HSE06 run on CuSi2P3 (Imm2) (remark: doubtful: it includes the strain energy of another functional's geometry) finished: formation energy = -0.26 eV per atom
BLYP run on SrY2O4 (Fd-3m) finished: harmonic mean of the directional hole effective masses = 1.549 m_0
PBEsol run on AgBS2 (I-42d), -2% biaxial strain in the (001) plane finished: calculated VBM–CBM gap = 1.86 eV
MACE-MPA-0 (machine-learned potential) run on moganite (silicon dioxide), +1% isotropic strain within the (010) plane finished: cell volume per atom = 14.0 Å^3/atom [experiment: unstrained SiO2 (C2/c): volume 12.67 Å³/atom (298 K, diffraction)]